Simulation summary

Calculations on AlInGa2O6 (P-3m1) with vdW-DF yield a mean electron mass of 0.22 electron masses.

With HSE06, we obtain for brizziite (NaO3Sb) (biaxially strained by -0.5% in the (0001) plane) a theoretical smallest direct gap of 4.736 eV. Experimentally, unstrained NaO3Sb (ilmenite, R-3) has a band gap of 3.6 eV.

With PBE, we obtain for Cu3Mn (Pm-3m) (remark: not the ground state) a bulk modulus of 123 GPa.

Calculations on 2H-BaMnO3 (P63/mmc) with PBE (remark: without LO-TO splitting) yield a top optical phonon of 641 cm⁻¹. Measurements on it find a highest zone-centre phonon of 653 cm⁻¹ (295 K, far-infrared ellipsometry).

Calculations on C16 RhZr2 with LAK yield a density of states within about 0.2 eV of the Fermi level of 1.265 states/eV per atom.

With LAK, we obtain for KLaO6TiZr (F-43m) a volume of 13 Å³ per atom.

With PBE, we obtain for Ge2NiPt2 (Amm2) an energy of formation of -0.4 eV per atom.

With r²SCAN+D3(BJ), we obtain for SSnTe (P3m1) (+3% uniaxial strain parallel to [0001]) a lattice constant a of 3.873 Å, a lattice constant c of 25.82 Å, a density of 5.513 g/cm³, a mean distance to the nearest neighbour of 2.747 Å, a shortest distance from S to its first shell of neighbours of 2.629 Å and a longest distance from S to its first shell of neighbours of 2.648 Å.

Calculations on C7Ta6Zr (R-3m) with PBEsol yield a lattice constant a of 3.160 Å, a lattice constant c of 54.22 Å, a density of 13.40 g/cm³, a mean distance to the nearest neighbour of 2.227 Å, a shortest distance from C to its first shell of neighbours of 2.214 Å and a longest distance from C to its first shell of neighbours of 2.302 Å.

Calculations on Ag3AsLi3P (P3m1) with PBE yield a density of states within about 0.2 eV of the Fermi level of 0.044 states/eV per atom.

With PET-MAD-S 1.6 (machine-learned potential), we obtain for ordered Sn0.5Ge0.5Te (P4/mmm) a volume of 30 Å³ per atom.

Calculations on C3Ta2Ti (C2/m) (-4.5% uniaxial strain parallel to [100]) with PBEsol yield a lattice constant a of 12.95 Å, a lattice constant b of 3.137 Å, a lattice constant c of 6.245 Å, a density of 11.92 g/cm³, a mean distance to the nearest neighbour of 2.099 Å and a shortest distance from C to its first shell of neighbours of 2.069 Å.